First-principles data

## Mn3CdTe4 in P-43m
HSE06 results
remark: not the ground state
volume: 33 Å³/atom

## Rb2ZnO2 in Ibam
PBEsol results
static permittivity: 13

## AgPd<sub>3</sub>Hf<sub>2</sub> in P4mm, tetragonal
r²SCAN results
lattice constant a: 3.445 Å
lattice constant c: 8.695 Å
density: 12.62 g/cm³
mean distance to the nearest neighbour: 2.790 Å
shortest distance from Hf to its first shell of neighbours: 2.745 Å
longest distance from Hf to its first shell of neighbours: 3.045 Å

## SnHg2ZnTe4 in P3m1
PBEsol results
energy of formation: -0.1 eV/atom

## monoclinic Nb<sub>6</sub>C<sub>5</sub>
PET-OMAD-S (machine-learned potential) results
volume: 12 Å³/atom
expt.: volume = 12.00 Å³/atom (diffraction)

## SnSi<sub>2</sub>Ge<sub>3</sub> in P3m1, trigonal
r²SCAN results
lattice constant a: 4.036 Å
lattice constant c: 20.10 Å
density: 4.601 g/cm³
mean distance to the nearest neighbour: 2.442 Å

## GaZnScCa in F-43m, cubic
MACE-MPA-0 (machine-learned potential) results
bulk modulus: 53 GPa

## Cd<sub>5</sub>HgS<sub>3</sub>Se<sub>3</sub> in P3m1, trigonal
Stillinger-Weber (force field) results
lowest optical phonon at the zone centre (negative if imaginary): 34.63 cm⁻¹

## ZnMg<sub>5</sub>Te<sub>6</sub> in P-31m, trigonal, +1% uniaxial deformation along [0001]
r²SCAN results
energy relative to the unstrained cell: 0.714 meV/atom
uniaxial stress, positive in tension: 0.881 GPa

## HgAgNaGeSSe<sub>3</sub> in P1, triclinic
PBEsol results
lowest optical phonon at the zone centre (negative if imaginary): 25.38 cm⁻¹

## Ca<sub>2</sub>C in Fm-3m, cubic
PBEsol results
remark: without LO-TO splitting
top optical phonon: 253 cm-1

## W<sub>3</sub>MnB<sub>8</sub> in Fmmm, orthorhombic
r²SCAN results
remark: not the ground state
net moment: 0.3 μB/atom

## SrNiSiN in P4/nmm, on the lattice of SrNiGeN
PBEsol results
remark: doubtful
density of states within about 0.2 eV of the Fermi level: 0.304 states/eV per atom

## Sn<sub>5</sub>GeSi<sub>3</sub>C<sub>3</sub> in Cm, monoclinic, under biaxial strain of +2% in the (010) plane
PBEsol results
remark: without LO-TO splitting
top optical phonon: 547 cm-1

## Sn<sub>3</sub>Al<sub>7</sub> in C2/m, monoclinic
r²SCAN results
remark: without LO-TO splitting
top optical phonon: 248 cm-1

## CdLaSi in I4<sub>1</sub>md, tetragonal
PET-OMAD-S (machine-learned potential) results
remark: without LO-TO splitting
top optical phonon: 308 cm-1

## VHfSe<sub>3</sub>Te in P3m1, trigonal, at the lattice parameters of HfSnSe<sub>3</sub>Te
HSE06+D3(BJ) results
calculated band gap: 0.0 eV

## ordered AlP<sub>0.5</sub>Sb<sub>0.5</sub> in R3m, rhombohedral
PBEsol results
lowest optical phonon at the zone centre (negative if imaginary): 70.25 cm⁻¹
mean lattice thermal conductivity at 300 K: 30.54 W/(m K)
lattice thermal conductivity across the c axis at 300 K: 33.58 W/(m K)
lattice thermal conductivity along the c axis at 300 K: 24.47 W/(m K)
mean lattice thermal conductivity at 300 K with a single isotope of each element: 31.12 W/(m K)

## Zn<sub>2</sub>Cd<sub>2</sub>S<sub>3</sub>Se in Pm, monoclinic
r²SCAN+D4 results
mean electronic relative permittivity: 5.653
long-wavelength refractive index (mean over directions): 2.378

## Ni<sub>3</sub>Sc<sub>2</sub>Ca in P4/mmm, tetragonal
TM results
calculated band gap: 0.0 eV

## Al<sub>5</sub>CuLa in P4/mmm, tetragonal
vdW-DF results
energy of formation: -0.3 eV/atom

## AgYSe<sub>2</sub> in C2, monoclinic
PBEsol results
static permittivity: 18

## LuPtSi in Pnma
PBEsol results
bulk modulus: 155 GPa

## Cd<sub>3</sub>ZnBa in I4mm, tetragonal, at the lattice parameters of BaZnIn<sub>3</sub>
HSE06 results
lowest optical phonon at the zone centre (negative if imaginary): 52.87 cm⁻¹

## SrGeCl<sub>6</sub> in Fm-3m, cubic
PBEsol results
bulk modulus: 25 GPa

## HgNa<sub>2</sub>Se<sub>2</sub> in I4/mmm, tetragonal, under biaxial strain of +1.6% in the (001) plane
MN15 results
calculated smallest direct gap: 3.665 eV

## Pd<sub>3</sub>PtSr<sub>2</sub> in R-3m, rhombohedral
MACE-MPA-0 (machine-learned potential) results
shear modulus (Hill average): 37.48 GPa
Young's modulus (Hill average): 96.49 GPa
elastic constant C11: 125.2 GPa
elastic constant C12: 49.18 GPa
elastic constant C13: 47.20 GPa
elastic constant C33: 144.0 GPa

## Cs2Sn2Te5S in P1
r²SCAN results
longitudinal speed of sound in a polycrystal: 2.063 km/s
transverse speed of sound in a polycrystal: 1.117 km/s
elastic Debye temperature: 106.5 K

## L12 Ni<sub>3</sub>V
SevenNet-l3i5 (machine-learned potential) results
shear modulus (Hill average): 62.61 GPa
Young's modulus (Hill average): 171.5 GPa
elastic constant C11: 287.2 GPa
elastic constant C12: 184.8 GPa
elastic constant C44: 71.62 GPa
Poisson's ratio (Hill average): 0.369

## CMoN4Nb4 in P3m1, trigonal
LDA+SOC results
density of states within about 0.2 eV of the Fermi level: 0.237 states/eV per atom

## Pd<sub>6</sub>YSi in P4/mmm, tetragonal
PBEsol results
density of states within about 0.2 eV of the Fermi level: 0.409 states/eV per atom
shear modulus (Hill average): 48.18 GPa
Young's modulus (Hill average): 132.0 GPa
elastic constant C11: 196.4 GPa
elastic constant C12: 159.7 GPa
elastic constant C13: 146.5 GPa

## LaAu2ZnAl2 in P-3m1
PBEsol results
resistivity times mean free path, ρλ (in the basal plane): 10.77 10⁻¹⁶ Ω m²
resistivity times mean free path, ρλ (along c): 18.52 10⁻¹⁶ Ω m²
Poisson's ratio (Hill average): 0.355
longitudinal speed of sound in a polycrystal: 3.885 km/s
transverse speed of sound in a polycrystal: 1.843 km/s
elastic Debye temperature: 228.6 K